Compound, Space group, System, Theory, Remark, Result, measured
Y2MnRu2, Immm, -, MACE-MPA-0 (machine-learned potential), -, energy of formation -0.27 eV per atom, -
Ge3Te4, R-3m, -, rSCAN, doubtful: it includes the strain energy of another functional's geometry, energy of formation -0.01 eV per atom, -
Na2Li2MoO4, C2/m, -, r2SCAN, -, volume 11.4 Å³ per atom, -
Sr4As2ClBr, P1, -, PBEsol, doubtful: it relaxed to a cell whose proportions differ from the given one's by over 8%, hole mass (harmonic mean over directions) 0.549 m_e; energy relative to the P2/m order -0.530 meV/atom, -
CsRb2Au3Sb2, R-3m, -, r2SCAN+D3(BJ), -, mean electron mass 0.29 electron masses, -
CdCo2AsP, I4mm, -, HISS, doubtful, volume 14.2 Å³ per atom, -
Hf3Mn3Ru4Ir2, P4/mmm, -, SevenNet-l3i5 (machine-learned potential), without LO-TO splitting, top optical phonon 217 cm⁻¹, -
Nb3GaC2, P63/mmc, -, SevenNet-0 (machine-learned potential), -, bulk modulus 188 GPa, -
V5S4, I4/m, -, TPSS, -, density of states within about 0.2 eV of the Fermi level 0.642 states/eV per atom, -
Ca3Ag2In, P4/mmm, -, rMS-RPBEl, doubtful, density of states within about 0.2 eV of the Fermi level 0.665 states/eV per atom, -
LaInHgTe3, Cmcm, -, WC, -, calculated band gap 0.64 eV, -
FeV2TeS5, Cm, -, rVV10, -, density of states within about 0.2 eV of the Fermi level 0.495 states/eV per atom; spin polarisation near the Fermi level -51.99 %; largest spin moment on one atom 2.190 μB, -
Hf2MnCo3, R-3m, -1% biaxial strain in the (0001) plane, LDA, -, calculated band gap 0.00 eV, -
bronze-phase titania, -, +1% [100] uniaxial strain, rigid-ion Morse (force field), doubtful: it relaxed to a cell whose proportions differ from the given one's by over 8%, volume 12.3 Å³ per atom, unstrained TiO2 (P42/mnm): volume = 10.39 Å³/atom (diffraction)
NaC9H7O7, P-1, -1.5% uniaxial strain along [001], PBEsol, -, volume 10.1 Å³ per atom, "unstrained NaC9H7O7 (P-1): volume = 10.08 Å³/atom (296 K, diffraction)"
V3Co, P63/mmc, -, r2SCAN, -, density of states within about 0.2 eV of the Fermi level 1.243 states/eV per atom, -